First-principles data

- NaO₂Cl (C2/c), (100)-oriented surface, film thickness 8.7 Å: LDA electron affinity χ 2.6 eV
- MgCd₂SSe₂ (P3m1): GGA-PBEsol volume per atom 21 Å3/atom
- In₂Ga₂S₃Se (Cm): r2SCAN+D3(BJ) volume per atom 25 Å3/atom
- Cs₂Zn₂STe₂ (C2/m): r2SCAN+D4 theoretical lowest direct bandgap 2.082 eV
- Mn₂Ga₅ intermetallic, (100) thin film, ~9 Å thick, outermost Ga replaced by Al: PBEsol+DMFT long-time d-shell moment in the paramagnet (maximum over sites) 3.064 μ_B, highest instantaneous on-site magnetic moment of the d electrons 3.309 μ_B
- Hg₂Zn₃Se₃Te₂ (Cm): HSE theoretical energy band gap 0.9 eV
- TaNbWMo intermetallic (Cmm2), neutral antisite Ta on the W sublattice (Ta_W), periodic cell with 36 atoms: GGA-PBEsol (remark: doubtful) electronic density of states near the Fermi level (within about 0.4 eV) 0.718 states/eV per atom
- HfAg intermetallic, (001) thin film, ~13 Å thick, outermost Hf replaced by Zr: GGA-PBEsol electronic density of states near the Fermi level (within about 0.2 eV) 0.995 states/eV per atom
- ScHfIrCo intermetallic (F4̄3m), neutral antisite Ir on the Hf sublattice (Ir_Hf), periodic cell with 32 atoms: r2SCAN+rVV10 electronic density of states near the Fermi level (within about 0.4 eV) 0.405 states/eV per atom, spin polarisation near the Fermi level 30.16 %, M_tot per cell 9.275 μ_B, largest atomic spin magnetic moment 1.591 μ_B
- Nb₂Pd intermetallic (P4/nmm), substitutional Ta on the Nb site (Ta_Nb) (next to 13 Nb and 1 Pd), substitution level 1/16: mBEEF electronic density of states near the Fermi level (within about 0.4 eV) 0.804 states/eV per atom
- GaSn₂Bi intermetallic (I4̄2d), (110)-oriented surface, film thickness 4.5 Å: GGA-PBEsol electronic density of states near the Fermi level (within about 0.2 eV) 0.389 states/eV per atom
- Au₂SnBi intermetallic (P6̄m2), (112̄0)-oriented surface, film thickness 6.7 Å: r²SCAN work function Φ 4.5 eV
- D88 Zr₅Si₃, substitutional Ru on the Zr site (Ru_Zr) (8-fold site), doped with 10% ruthenium: LDA electronic density of states near the Fermi level (within about 0.4 eV) 0.603 states/eV per atom
- Rb₃Mn₂Br₇ (rubidium manganese bromide) (I4/mmm), neutral vacancy on the Mn sublattice (V_Mn), supercell size: 24 atoms, reference: pure elements: r²SCAN (remark: not the ground state) formation enthalpy 3.2 eV
- ordered Hf₀.₅Zr₀.₅Cr₂ (F4̄3m), substitutional Sc on the Hf site (Sc_Hf), substitution level 1/4: r²SCAN unit-cell parameter a 7.081 Å, average of the 16 shortest interatomic distances from the doping site 2.971 Å, change in average atomic volume 0.016 %
- K₂NaCoN₆O₁₂ (Fm3̄): HSE theoretical largest spacing between adjacent energy levels near the Fermi level 4.434 eV, theoretical occupied-unoccupied gap 4.434 eV
- La₂CuSi₂ (lanthanum copper silicide) (C2/m), (010)-oriented surface, film thickness 8.4 Å: r²SCAN theoretical energy band gap 0.0 eV
- Ru₂RhAl₃ intermetallic (P4/mmm), (110)-oriented surface, film thickness 4.2 Å: GGA-PBEsol work function Φ 4.8 eV
- Ga3Al2P4Sb (R3m): MACE-MPA-0 (machine-learned potential) elastic stiffness c44 33.49 GPa, ν (Hill average) 0.297, Vickers hardness (empirical model) 5.421 GPa, polycrystalline longitudinal sound velocity 5.723 km s⁻¹, shear sound speed (polycrystalline) 3.078 km s⁻¹, Debye characteristic temperature from elastic data 363.5 K
- HfZrMoIr intermetallic (F4̄3m), (110)-oriented surface, film thickness 9.2 Å: r²SCAN electronic density of states near the Fermi level (within about 0.2 eV) 0.990 states/eV per atom
- Y₂Pd₄InGe₃ (yttrium palladium indium germanide) (C222), substitutional La on the Y site (La_Y), substitution level 1/6: r²SCAN substitution energy E_sub -0.2 eV
- Co5Pt3Ge4 (Pm): r²SCAN ΔH_f -0.2 eV atom⁻¹
- La₂Au₃AgSi₄ (lanthanum gold silver silicide) (P4̄m2): r2SCAN-L electronic density of states near the Fermi level (within about 0.4 eV) 0.330 states/eV per atom
- Ti₃ZnAl₂ intermetallic (P4/mmm), (101)-oriented surface, film thickness 10.8 Å: vdW-DF2 work function Φ 4.2 eV
- HfZr₄C₄ (hafnium zirconium carbide) (I4/m), (100)-oriented surface, film thickness 11.1 Å: HSE theoretical energy band gap 0.0 eV
- ordered Si₁.₅Ge₀.₅C (P1), substitutional Al on the Si site (Al_Si) (site 1 of 6), substitution level 1/12: r²SCAN unit-cell parameter a 3.249 Å, cell length b 5.943 Å, c 8.879 Å, average of the 3 shortest interatomic distances from the doping site 1.997 Å, change in average atomic volume 0.583 %
- RuRh₂NiAl₄ intermetallic (P4mm), (110)-oriented surface, film thickness 10.5 Å: HSE work function Φ 4.8 eV
- Li2CuO2 (C2/m): r2SCAN+rVV10 theoretical largest spacing between adjacent energy levels near the Fermi level 1.270 eV, theoretical occupied-unoccupied gap 0.795 eV
- ZnCN₂ (I4̄2d), substitutional Hg on the Zn site (Hg_Zn), substitution level 1/12: HSE theoretical largest spacing between adjacent energy levels near the Fermi level 4.139 eV, theoretical occupied-unoccupied gap 4.139 eV [experimental value: undoped ZnCN2 (I-42d): band gap 4.32 eV (indirect gap)]
- Pt₂Pd₈Sn intermetallic (P1̄), neutral antisite Sn on the Pt sublattice (Sn_Pt), periodic cell with 33 atoms: optB88-vdW electronic density of states near the Fermi level (within about 0.4 eV) 1.018 states/eV per atom
- YCo₂In intermetallic (Pmma), substitutional Ag on the In site (Ag_In), substitution level 1/8: HSE (remark: doubtful) M_tot per cell 29.2 μ_B
- Na₃TaS₄ (sodium tantalum sulfide) (I4̄2m), (100)-oriented surface, film thickness 6.2 Å: HSE electron affinity χ 2.4 eV